PET-OMat-S (machine-learned potential) run on Fe6MnGe [P4/mmm] finished: formation energy = 0.0 eV/atom
PBEsol run on La2CuN3 [Immm], +2.4% biaxial strain in the (100) plane, other dimensions held (remark: doubtful) finished: spin polarization around the Fermi energy = -20.49 %
PBEsol run on NaAlSe2 [I-42d] finished: density = 3.340 g/cm³, average nearest-neighbor distance ⟨dNN⟩ = 2.517 Å, a = 6.642 Å, lattice constant c = 9.372 Å, average distance from the Na site to its 4 nearest neighbors = 2.894 Å
rigid-ion Morse (force field) run on rock-salt BaO, shear strain of +1.5% between the [001] and [110] directions finished: strain energy = 0.250 meV/atom, shearing stress (τ) = 0.257 GPa
r²SCAN+SOC run on ordered SrMgSi0.5Ge0.5 [P4mm] finished: average DOS within approximately ±0.4 eV of the Fermi level = 0.081 states/eV per atom
PBEsol run on BaSr2Ti3O9 [P4/mmm], under biaxial strain of +2% in the (100) plane finished: strain energy = 10.13 meV/atom, average in-plane normal stress (+ tensile, − compressive) = 6.738 GPa
SevenNet-l3i5 (machine-learned potential) run on MoP2 [Pa-3] finished: relative total energy (C2/m phase taken as zero) = 389.9 meV/atom
SevenNet-l3i5 (machine-learned potential) run on GaSnBi2 [Fm-3m] finished: minimum optical phonon frequency ω_min at the Γ point (imaginary modes negative) = 28.96 cm⁻¹
PBEsol+D3(BJ) run on perfluoronaphthalene (C10F8) finished: calculated energy band gap = 3.0 eV
HSE06 run on Y2Ru2O7 [Fd-3m], -3% biaxial strain in the (001) plane (remark: doubtful: the run may have ended in a false, metastable or unconverged electronic or spin state) finished: largest on-site spin moment = 0.075 Bohr magnetons; vs experiment: unstrained Y2Ru2O7 (Fd-3m): ordered moment 1.36 μB (for Ru, roughly, by neutron scattering)
GLLB-SC run on NaHSe [P21/m] finished: average electron effective mass = 0.35 m_e
rVV10 run on Sn6H18F2N2Pd [C2/m], pressure: 1.5 GPa finished: calculated lowest direct bandgap = 1.845 eV
PBEsol run on Be3HgSe4 [P-43m] finished: orientationally averaged effective hole mass (harmonic average) = 0.361 m_e, G_VRH = 33.71 GPa, modulus of elasticity (Hill average) = 87.36 GPa, elastic tensor component C11 = 104.6 GPa, elastic tensor component C12 = 54.59 GPa
r²SCAN run on Mn4Co2GaSi [P-4m2], under biaxial strain of +2.4% in the (001) plane (remark: doubtful: the run may have ended in a false, metastable or unconverged electronic or spin state) finished: net magnetization = 1.7 Bohr magnetons per atom
r²SCAN run on ZrCoGe [Pnma], uniaxially strained by -1% along [010] finished: longest Zr–X distance (X = first-shell neighbor) = 3.481 Å, average Poisson strain = 0.321 %
PBEsol run on K2TeO2F4 [I4/m], using the Rb2TeO2F4 cell parameters finished: average electron effective mass = 0.93 m_e
MACE-MPA-0 (machine-learned potential) run on La2PdCuSi4 [Amm2] finished: minimum optical phonon frequency ω_min at the Γ point (imaginary modes negative) = 48.39 cm⁻¹
HSEsol run on ordered Zr0.5Ti0.5Te2 [P2/m], under biaxial strain of +2.4% in the (100) plane (remark: doubtful: the average over energy may be far from the value at the Fermi level itself, and can even change the other way) finished: average DOS within approximately ±0.2 eV of the Fermi level = 0.198 states/eV per atom
PET-OMat-S (machine-learned potential) run on Pb7S2Se2Te3 [C2/m] finished: mean atomic volume = 31 A^3/atom
MACE-MPA-0 (machine-learned potential) run on Co6NiTa2Ti2 [P3m1] finished: mean atomic volume = 13 A^3/atom
PBEsol run on CaCu3O4 [Cmmm] (remark: doubtful) finished: mean atomic volume = 12 A^3/atom
HSEsol run on Co5Ni [Cmmm], uniaxially strained by -0.8% along [100] finished: calculated energy band gap = 0.0 eV
PBEsol run on GdAgGe [P6_3/mmc] finished: net magnetization = 2.3 Bohr magnetons per atom
PBEsol run on ReTe2 [Pa-3] (remark: doubtful: it includes the strain energy of another functional's geometry) finished: formation energy = 0.2 eV/atom
r²SCAN run on Ba2ZnSO6 [R-3m] finished: average electron effective mass = 0.37 m_e
r²SCAN run on Nb5Ir4Pd [P4/mmm] finished: a = 2.852 Å, lattice constant c = 19.58 Å, density = 13.97 g/cm³, average nearest-neighbor distance ⟨dNN⟩ = 2.792 Å, shortest Ir–neighbor distance in the first coordination shell = 2.769 Å, longest Ir–X distance (X = first-shell neighbor) = 2.852 Å
HSE06 run on NaH6PO6 [P2_12_12_1], pressure: 5 GPa finished: calculated lowest direct bandgap = 7.817 eV
TM run on CuInSn [C2/m], on the lattice of AuInSn finished: average DOS within approximately ±0.2 eV of the Fermi level = 0.472 states/eV per atom
LDA run on ordered In0.75Ga0.25Te [Pmmm] (remark: doubtful: it includes the strain energy of another functional's geometry) finished: formation energy = -0.3 eV/atom
LDA run on N [Immm], pressure: 1.5 GPa (remark: doubtful) finished: orientationally averaged effective hole mass (harmonic average) = 3.864 m_e
HSE06 run on SrFe2O6 [P-31m] (remark: not the ground state; doubtful: it includes the strain energy of another functional's geometry) finished: formation energy = -1.4 eV/atom
rSCAN run on ordered LaP0.2Sb0.8 [I4/mmm] (remark: doubtful: it includes the strain energy of another functional's geometry) finished: formation energy = -1.5 eV/atom